Simulation summary

DFT-PBEsol gives Nb4VN5 (I4/mmm) ((100)-plane biaxial strain: +1%) a unit-cell edge length c of 22.00 Å, a D_calc of 7.960 g/cm^3, an average distance from each atom to its closest neighbor of 2.131 Å, a min. Nb–1NN distance of 2.167 Å, a longest Nb–neighbour distance in the first coordination sphere of 2.307 Å and a lattice strain Δd/d0 of the (100) planes of -0.958 %.
DFT-PBEsol gives ordered MnS0.5Se0.5 (P3m1) ((10-10)-plane biaxial strain: -0.8%) (remark: not the ground state) a unit-cell edge length c of 6.485 Å, a D_calc of 4.029 g/cm^3, an average distance from each atom to its closest neighbor of 2.421 Å, a min. Mn–1NN distance of 2.386 Å, a longest Mn–neighbour distance in the first coordination sphere of 2.536 Å and a lattice strain Δd/d0 of the (10-10) planes of 0.962 %.
DFT-r2SCAN predicts that TaWAl10 (P312) (+2.4% [11-20] uniaxial strain) has a unit-cell edge length c of 8.866 Å, a D_calc of 5.598 g/cm^3, an average distance from each atom to its closest neighbor of 2.746 Å, a min. Al–1NN distance of 2.732 Å, a longest Al–neighbour distance in the first coordination sphere of 2.913 Å and an average strain perpendicular to the loading direction of -0.484 %.
DFT-r2SCAN predicts that HgNO3 (R3m) (remark: doubtful) has a unit-cell edge length c of 8.685 Å.
DFT-r2SCAN predicts that ordered Ge0.5Si2.5N4 (I-4) ((110)-plane biaxial strain: -1%) has a unit-cell edge length c of 6.468 Å, a D_calc of 3.983 g/cm^3, an average distance from each atom to its closest neighbor of 1.737 Å, a min. Si–1NN distance of 1.716 Å, a longest Si–neighbour distance in the first coordination sphere of 1.755 Å and a lattice strain Δd/d0 of the (110) planes of 0.536 %.
DFT-PBE predicts that NaCa2LaTi4O12 (P-42m) ((100)-plane biaxial strain: -0.8%) has a unit-cell edge length c of 7.786 Å, a D_calc of 4.514 g/cm^3, an average distance from each atom to its closest neighbor of 2.054 Å, a min. La–1NN distance of 2.468 Å, a longest La–neighbour distance in the first coordination sphere of 2.737 Å and a lattice strain Δd/d0 of the (100) planes of 0.599 %.
DFT-PBE predicts that ordered GaP0.4As0.6 (I-4m2) (+0.5% [100] uniaxial strain) has a unit-cell edge length c of 28.17 Å, a D_calc of 4.669 g/cm^3, an average distance from each atom to its closest neighbor of 2.441 Å, a min. Ga–1NN distance of 2.409 Å, a longest Ga–neighbour distance in the first coordination sphere of 2.476 Å and an average strain perpendicular to the loading direction of -0.106 %.
rVV10 gives SrSnO2 (Cmc21) (remark: doubtful) a unit-cell edge length c of 10.63 Å.
DFT-PBEsol gives KAu5 (P6/mmm) (remark: doubtful) a unit-cell edge length c of 4.467 Å. Measurements on it find a = 5.663, c = 4.483 Å (diffraction).
DFT-PBE predicts that ErZn5 (P6/mmm) (-0.5% [0001] uniaxial strain) has a unit-cell edge length c of 4.214 Å. When unstrained ErZn5 (P6/mmm) is measured, a = 5.388, c = 4.185 Å (diffraction).
r2SCAN+D3(BJ) gives Al4N3P (P3m1) (remark: doubtful: the cell may not be fully relaxed) a unit-cell edge length c of 33.26 Å and a D_calc of 2.150 g/cm^3.
DFT-PBEsol predicts that TiMoN2 (P-6m2) ((10-10)-plane biaxial strain: -1%) has a unit-cell edge length c of 5.474 Å, a D_calc of 7.497 g/cm^3, an average distance from each atom to its closest neighbor of 2.123 Å, a min. Ti–1NN distance of 2.144 Å, a longest Ti–neighbour distance in the first coordination sphere of 2.152 Å and a lattice strain Δd/d0 of the (10-10) planes of 0.591 %.